When MgGaAlSeS₂Te [#1] (ε_biax = +1.6% in the (001) plane, all other strains zero) is calculated with r²SCAN (remark: without LO-TO splitting), the highest Γ-point phonon frequency is 425 1/cm. We ran r²SCAN on MgHgTe2 [P3m1] (at 4 GPa) (remark: without LO-TO splitting) and found that its highest Γ-point phonon frequency is 279 1/cm. We ran GGA-PBEsol on VAu [#129] (under 4 GPa) (remark: without LO-TO splitting) and found that its highest Γ-point phonon frequency is 229 1/cm. We ran PET-MAD-S 1.6+D3(BJ) (machine-learned potential) on Ga₃AlBP₅ [#160] ([112̄0] axis strained uniaxially by -2.25%) (remark: without LO-TO splitting) and found that its highest Γ-point phonon frequency is 711 1/cm. When Nb₄Mo [#87] (ε_biax = +1% in the (001) plane, all other strains zero) is calculated with GGA-PBEsol (remark: without LO-TO splitting), the highest Γ-point phonon frequency is 218 1/cm. We ran PET-OMat-S (machine-learned potential) on ordered PbGe₀.₂₅Sn₀.₇₅ [#215] (remark: without LO-TO splitting) and found that its highest Γ-point phonon frequency is 157 1/cm. When Rb2In2PbSn [P4mm] is calculated with MACE-MPA-0 (machine-learned potential) (remark: without LO-TO splitting), the highest Γ-point phonon frequency is 109 1/cm. We ran HISS on MgLaAg2Zn2 [P-3m1] (remark: without LO-TO splitting) and found that its highest Γ-point phonon frequency is 200 1/cm. We ran GGA-PBEsol on KCaI₂Br [#1] (ε_biax = +3% in the (001) plane, all other strains zero) (remark: without LO-TO splitting) and found that its highest Γ-point phonon frequency is 187 1/cm. When NiAs-type BaO [#194] ([11̄00] axis strained uniaxially by -1.2%) is calculated with rigid-ion Morse (force field) (remark: without LO-TO splitting), the highest Γ-point phonon frequency is 465 1/cm. Experiment gives unstrained BaO (Fm-3m) a highest zone-centre phonon of 146 cm⁻¹ (infrared TO mode). When BaIrSiO₆ [#149] ([112̄0] axis strained uniaxially by -1%) is calculated with GGA-PBEsol (remark: doubtful; without LO-TO splitting), the highest Γ-point phonon frequency is 737 1/cm. We ran PET-OMAD-S (machine-learned potential) on MgCd₂S₂Se [#44] (remark: without LO-TO splitting) and found that its highest Γ-point phonon frequency is 331 1/cm. We ran r²SCAN on Heusler NbCo2Al [Fm-3m] (+1.6% biaxial strain in the (001) plane, other dimensions held) (remark: without LO-TO splitting) and found that its highest Γ-point phonon frequency is 314 1/cm. When Pd₂CuSn₄ [#166] (applied [0001]–[11̄00] shear of +5.4%) is calculated with r²SCAN (remark: without LO-TO splitting), the highest Γ-point phonon frequency is 213 1/cm. We ran HSE on Y₃GaO₆ [#36] (under 12 GPa) (remark: without LO-TO splitting) and found that its highest Γ-point phonon frequency is 723 1/cm. When KLaO₂ [#194] is calculated with r²SCAN (remark: without LO-TO splitting), the highest Γ-point phonon frequency is 443 1/cm. When GeSeTe [#12] is calculated with rVV10 (remark: without LO-TO splitting), the highest Γ-point phonon frequency is 205 1/cm. When RbK2LaCl6 [R3] (+4.5% uniaxial strain along [0001], other dimensions held) is calculated with GGA-PBEsol (remark: without LO-TO splitting), the highest Γ-point phonon frequency is 238 1/cm. We ran HISS on FeSb₂ [#140] (remark: doubtful; without LO-TO splitting) and found that its highest Γ-point phonon frequency is 157 1/cm. In the lab, FeSb2 (orthorhombic Pnnm) shows a highest zone-centre phonon of 276.9 cm⁻¹ (single crystal, 5 K, infrared reflectance). When V2W [I4/mmm] (on the lattice of Ta2W) is calculated with HSE (remark: without LO-TO splitting), the highest Γ-point phonon frequency is 193 1/cm. When Ga₅PAsSb₃ [#160] is calculated with PET-OMat-S (machine-learned potential) (remark: without LO-TO splitting), the highest Γ-point phonon frequency is 327 1/cm. We ran GGA-PBEsol on Ir₂MnGa [#123] (remark: without LO-TO splitting) and found that its highest Γ-point phonon frequency is 282 1/cm. We ran r²SCAN on Lu₂BiSbO₆ [#146] (remark: without LO-TO splitting) and found that its highest Γ-point phonon frequency is 703 1/cm. When SrLaNaSSe₂ [#63] (using the SrLaAgSSe₂ cell parameters) is calculated with PET-OMAD-S (machine-learned potential) (remark: without LO-TO splitting), the highest Γ-point phonon frequency is 302 1/cm.